Computed values

ThFe2 (No. 227), at 6 GPa
functional: r2SCAN
volume: 16.5 Å³ per atom
observed: ThFe2 (I4/mmm) at ambient pressure: volume 26.69 Å³/atom (diffraction)

YSc2InN4 (No. 119)
functional: PET-OMat-S+D3(BJ) (machine-learned potential)
volume: 12.4 Å³ per atom

GeTiO4 (No. 65)
functional: PBEsol
volume: 9.9 Å³ per atom

ordered Ba0.5Sr0.5TaO3 (No. 38)
functional: PBE
volume: 13.7 Å³ per atom

NaLi2CuTiSe4 (P-42m), -3% biaxial strain in the (001) plane
functional: PBE
volume: 24.2 Å³ per atom

Pb3SnTi2O9 (No. 99)
functional: PBE
volume: 14.5 Å³ per atom

WCo3PtNi3 (No. 115), uniaxial strain ε = -1% along [110]
functional: PBEsol
volume: 11.4 Å³ per atom

cubic scandium nitride
functional: PBEsol
remark: doubtful
volume: 11.1 Å³ per atom
observed: volume 11.39 Å³/atom (diffraction)

zinc-blende GaSb (F-43m)
functional: PET-MAD-S 1.6 (machine-learned potential)
volume: 28.9 Å³ per atom

ordered Hf0.2Ti0.8Se2 (No. 164), -3.6% (0001) biaxial strain
functional: PBE+D3(BJ)
volume: 20.1 Å³ per atom

Cd5SSe2Te2 (Imm2)
functional: LDA
volume: 29.1 Å³ per atom

ordered Sn0.25Si1.75C (No. 156)
functional: GFN1-xTB (tight binding)
volume: 14.2 Å³ per atom

ordered PbS0.75Se0.25 (No. 166), uniaxial strain ε = -2.4% along [0001]
functional: PBE
volume: 27.6 Å³ per atom

ordered Sn0.25Ge0.25Si0.5O2 (No. 1), uniaxial strain ε = +0.75% along [001]
functional: rigid-ion Morse (force field)
remark: doubtful
volume: 20.2 Å³ per atom

TiNbMoSi6 (P2)
functional: r2SCAN
volume: 13.9 Å³ per atom

ordered Na0.5Li0.5NbO3 (No. 146), -1% (11-20) biaxial strain
functional: PET-OMat-S (machine-learned potential)
volume: 11.8 Å³ per atom

CuInGeSe4 (No. 82), -1% (001) biaxial strain
functional: r2SCAN
volume: 25.5 Å³ per atom

ordered ZnS0.2Se0.4Te0.4 (No. 44), uniaxial strain ε = -0.8% along [100]
functional: CHGNet 0.3.0 (machine-learned potential)
volume: 25.2 Å³ per atom

ordered YSc0.5In0.5N2 (No. 12), uniaxial strain ε = -2.4% along [001]
functional: LDA
volume: 12.6 Å³ per atom

Sr2TaSnO6 (No. 123), at 5 GPa
functional: PBE
remark: doubtful: the k-mesh, or the interpolation on it, may be too coarse
volume: 13.6 Å³ per atom

CuSn5O6 (No. 8)
functional: MACE-MPA-0 (machine-learned potential)
volume: 19.8 Å³ per atom

FeCo3PtNi3 (No. 115), uniaxial strain ε = -0.8% along [001]
functional: EAM (force field)
volume: 11.3 Å³ per atom

KScAg4O4 (No. 119), at 10 GPa
functional: PBEsol
volume: 13.5 Å³ per atom

B3N2P (No. 44)
functional: MACE-MPA-0 (machine-learned potential)
volume: 8.1 Å³ per atom

ZrGeSi2O8 (P3), at 8 GPa
functional: r2SCAN
volume: 15.6 Å³ per atom

BaBiSe2Br (I4mm)
functional: PBE+D3(BJ)
volume: 35.2 Å³ per atom

fergusonite yttrium niobate (No. 15), uniaxial strain ε = +0.75% along [001]
functional: SevenNet-0 (machine-learned potential)
volume: 12.8 Å³ per atom
observed: unstrained YNbO4 (C2/c): volume 12.36 Å³/atom (diffraction)

Co4Pt3Pd (No. 47), at 8 GPa
functional: PET-OMat-S (machine-learned potential)
volume: 12.5 Å³ per atom

Sn2AsBr (Amm2), +1.5% uniaxial strain along [100]
functional: LDA
volume: 26.2 Å³ per atom

NaAgBr2 (No. 156)
functional: PET-MAD-S 1.6 (machine-learned potential)
volume: 25.2 Å³ per atom

MgSb2 (No. 11)
functional: PBEsol
volume: 25.9 Å³ per atom

Au2CuSn3 (P-3m1)
functional: PBE
volume: 22.3 Å³ per atom